Q: What does BLYP give for Pd2BiTe [P-6m2] (+1.2% uniaxial strain along [1-100])?
A: The calculated band gap Eg is 0.00 eV.

Task: estimate the AM05 result for V3Rh2Pt [P4/mmm].
Answer: calculated band gap Eg 0.00 eV

Q: What does HSE06 give for MgZnHfO4 [Imma]?
A: The calculated band gap Eg is 5.12 eV.

Q: What does PBEsol+D3 give for stannite-type Cu2HgSiTe4 (at 1 GPa) (remark: doubtful: the gap is so narrow that the bands may be crossed or inverted)?
A: The calculated band gap Eg is 0.10 eV.

Q: What does PBEsol give for Mg5ZnSe3Te3 [P3m1] (-1.5% biaxial strain in the (11-20) plane)?
A: The calculated band gap Eg is 1.61 eV.

Task: estimate the HSE06 result for cubic perovskite BaMoO3 [Pm-3m].
Answer: calculated band gap Eg 0.00 eV

Task: estimate the HSEsol result for CoNiP [P4/nmm].
Answer: calculated band gap Eg 0.00 eV

Q: What does r2SCAN+D3(BJ) give for BaPbTeO6 [P312]?
A: The calculated band gap Eg is 2.38 eV.

Q: What does PBEsol give for Ta8Mo [I4/mmm]?
A: The calculated band gap Eg is 0.00 eV.

Q: What does PBEsol+DMFT give for Fe5Ge [P-3m1] (-0.5% biaxial strain in the (11-20) plane)?
A: The calculated band gap Eg is 0.00 eV.

Q: What does WC give for Fe5Si [P-3m1] (-1% biaxial strain in the (0001) plane)?
A: The calculated band gap Eg is 0.00 eV.

Task: estimate the BLYP result for cubic K2SnCl6.
Answer: calculated band gap Eg 2.21 eV

Q: What does PBEsol give for TaCoNi2 [Amm2] (+3% biaxial strain in the (001) plane)?
A: The calculated band gap Eg is 0.00 eV.

Q: What does optPBE-vdW give for Ba3PbSn2O9 [P-3m1]?
A: The calculated band gap Eg is 0.00 eV.

Q: What does SOGGA give for Na2Sn3GeTe6 [C2/m] (on the lattice of Ag2Sn3GeTe6)?
A: The calculated band gap Eg is 0.00 eV.

Task: estimate the r2SCAN-L result for YbPd3B2 [P6/mmm] (remark: 4f levels left out).
Answer: calculated band gap Eg 0.00 eV

Task: estimate the N12 result for Al4As3Sb [R3m] (-2% uniaxial strain along [0001]).
Answer: calculated band gap Eg 0.73 eV

Q: What does GW (G₀W₀@r2SCAN) give for AgC6F5 [Cmcm] (+2.25% shear strain between [001] and [100])?
A: The calculated band gap Eg is 5.00 eV.

Task: estimate the HSE06 result for InAlGe2O7 [C2/m].
Answer: calculated band gap Eg 4.19 eV

Q: What does LDA give for beta-WB (+0.8% uniaxial strain along [010])?
A: The calculated band gap Eg is 0.00 eV.
As measured, unstrained WB (Cmcm) has a band gap of 0 eV (a metal, no gap).

Task: estimate the HSE06 result for Co2In [P63/mmc].
Answer: calculated band gap Eg 0.00 eV

Q: What does HISS give for Zr8V [I4/mmm] (remark: not the ground state; doubtful)?
A: The calculated band gap Eg is 0.00 eV.

Q: What does HSEsol give for GaAl5As4Sb2 [P3m1] (+1.8% shear strain between [0001] and [1-100])?
A: The calculated band gap Eg is 0.54 eV.

Q: What does HSE06 give for BaSrCa4P2As2 [I4mm] (on the lattice of BaSrCa4P2Sb2)?
A: The calculated band gap Eg is 1.81 eV.